Simulation summary

fergusonite NbLaO4 (#15) by DFT-HSE06 => calculated band gap 5.49 eV; vs lab value: band gap 4.35 eV (monoclinic fergusonite, powder, UV-vis diffuse reflectance)
Al2ScB3N6 (#8), Zn_Al defect (site 2 of 2), 1 in 6 by GAM (remark: doubtful: it includes the strain energy of another functional's geometry) => energy of substitution 3.07 eV
Mn2Al3Si2 (Cm), (010) surface, 6.0 Å film by DFT-r2SCAN (remark: doubtful) => average DOS within approximately ±0.2 eV of the Fermi level 0.356 states/eV per atom, spin polarisation of the electronic states near the Fermi level -25.56 %, maximum site-projected spin moment 3.640 μB
YbLiO2, (001) film, about 7 Å thick, with Y for the outermost Yb by DFT-r2SCAN (remark: 4f levels left out) => calculated minimum direct band gap 3.821 eV